First-principles data

RuCuO₄ [Pnc2] by DFT (PBEsol) -> DOS near E_F (about ±0.4 eV) 0.581 states/eV per atom
WPt6In [P4/mmm], neutral W-on-In antisite, 32-atom cell, from the pure elements by HSE06 hybrid DFT (remark: doubtful: it includes the strain energy of another functional's geometry) -> formation enthalpy 2.97 eV
Ba₃Mn₂WO₉ [P3̄m1], Mg_Mn, site fraction 1/4 by r2SCAN+rVV10 -> net μ_spin per cell 11 μB, maximum spin magnetic moment on a single atom 3.793 μB
ScAs [Cmcm] by r2SCAN meta-GGA -> volume 20.9 Å³/atom; vs experimental value: ScAs (Fm-3m): volume 20.39 Å³/atom (diffraction)
HfZr₃WC₅ [R3m], neutral Hf_Zr (site 2 of 3), 30-atom simulation cell by r2SCAN meta-GGA (remark: doubtful: the cells may differ in a second way, such as a distortion that only some of them made, so their differences needn't come from the stated change) -> DOS near E_F (about ±0.4 eV) 0.186 states/eV per atom
ZrCu₃ [C2/m], neutral Va_Cu (site 2 of 3), supercell of 36 atoms, under zirconium-rich conditions by DFT (PBEsol) -> formation enthalpy 1.09 eV
Zn₂ZrSn₃O₁₀ [Cm] by DFT (PBEsol) -> average electron effective mass 0.31 mₑ
Cd₃STe₂ [Imm2] by DFT (PBEsol) -> volume 30.9 Å³/atom
MnC₂O₆ [R3̄], sheet, number of layers: 1 by HISS -> EA 5.90 eV
RhNi₄ [I4/m], (110) slab, 11.9 Å slab by r2SCAN meta-GGA -> average nearest-neighbor distance ⟨d_NN⟩ 2.452 angstrom, vertical distance between the film's topmost and bottommost nuclei 10.92 angstrom, closest atom–atom distance 2.423 angstrom
IrO₂ (iridium(IV) oxide) [P4₂/mnm], (101) slab, 12.9 Å slab by r2SCAN+D3(BJ) -> work function Φ 5.33 eV
Mg₂BrI₃ [Pm] by r2SCAN+rVV10 -> volume 32.6 Å³/atom